Task: estimate the PET-OMAD-S (machine-learned potential) result for ε-In2S3 (sheared by +4.5% between the [0001] and [1-100] axes) (remark: without LO-TO splitting).
Answer: highest phonon wavenumber at q = 0 (without LO–TO splitting) 345 cm^-1
In the lab, unstrained In2S3 (beta, I41/amd) shows a highest zone-centre phonon of 368 cm⁻¹ (300 K, Raman).

Task: estimate the DFT-r2SCAN result for KAgSO4 [I-4].
Answer: electron effective mass 0.62 m_e

Q: What does MACE-MPA-0 (machine-learned potential) give for CuSc3N2S2 [P-4m2] (on the lattice of CuIn3N2S2)?
A: The lowest zone-centre optic mode frequency (negative when imaginary) is 49.91 cm^-1.

Task: estimate the r2SCAN+SOC result for YZn2Al3 [P6/mmm].
Answer: atomic volume 17.9 Å³ per atom